DFT results

Ga4TeSe2S [P3m1] | vdW-DF-cx | volume: 25.0 Å³ per atom
ordered SnS0.25Se0.75 [#6], ε_[001] = -1%, uniaxial | rev-vdW-DF2 | calculated smallest direct gap: 0.796 eV [experiment: unstrained SnS0.25Se0.75 (alloy, Pnma): band gap = 0.99 eV (77 K)]
ordered Hg0.5Zn0.5Te [#156] | Stillinger-Weber (force field) | volume: 30.9 Å³ per atom
hexagonal WO3 [P6/mmm] | GGA-PBE | volume: 15.4 Å³ per atom [experiment: volume = 14.99 Å³/atom (diffraction)]
In2GaSeS3 [#156], ε_[11-20] = +3%, uniaxial | r2SCAN+D3(BJ) | calculated band gap: 0.00 eV
fcc Ir [Fm-3m] | GGA-PBE | elastic constant C44: 257.6 GPa | Poisson's ratio (Hill average): 0.236 | longitudinal speed of sound in a polycrystal: 5.409 km/s | transverse speed of sound in a polycrystal: 3.178 km/s | elastic Debye temperature: 430.0 K [experiment: C44 = 256 GPa (fcc, 298 K), Poisson's ratio = 0.26 (fcc, 298 K, annealed), longitudinal speed of sound = 5380 m/s (fcc, 293 K), transverse speed of sound = 3050 m/s (fcc), Debye temperature = 425 K (A1)]
In4Se3S [P3m1] | LDA (remark: doubtful: it includes the strain energy of another functional's geometry) | formation energy: -0.50 eV per atom
Ga6N5P [Cm], +1.5% biaxial strain in the (001) plane | GFN1-xTB (tight binding) | volume: 14.8 Å³ per atom
tantalum diarsenide [#12] | GGA-PBEsol | shortest distance from Ta to its first shell of neighbours: 2.652 Å | longest distance from Ta to its first shell of neighbours: 3.373 Å
NbIr3 [#221] | GGA-PBEsol | density of states within about 0.2 eV of the Fermi level: 0.389 states/eV per atom | mean Fermi velocity: 6.103 10⁵ m/s | shear modulus (Hill average): 221.8 GPa | Young's modulus (Hill average): 549.1 GPa | elastic constant C11: 569.4 GPa | elastic constant C12: 238.7 GPa
HfMoO5 [#12], ε_[100] = -2.4%, uniaxial | r²SCAN | calculated band gap: 2.42 eV
BaAl2B2O7 [#155] | HSE06@PBE | calculated band gap: 6.45 eV [experiment: optical gap = 6.19 eV]
PdPtCo2O4 [C2/m], +2% uniaxial strain along [001] | GGA-PBE | density of states within about 0.2 eV of the Fermi level: 0.213 states/eV per atom | uniaxial stress, positive in tension: 4.963 GPa
boron nitride [#42], pressure: 1 GPa | rev-vdW-DF2 | longest distance from N to its first shell of neighbours: 1.448 Å | change in volume: -2.585 %
Fe3Co4Pt5 [Pmmm] | optB86b-vdW (remark: doubtful: it includes the strain energy of another functional's geometry) | formation energy: -0.13 eV per atom
ordered InP0.5Sb0.5 [#156], P3m1 chemical order, 50% hetero-pairs | r²SCAN | energy relative to the P3m1 order with 25% unlike pairs: 2.853 meV/atom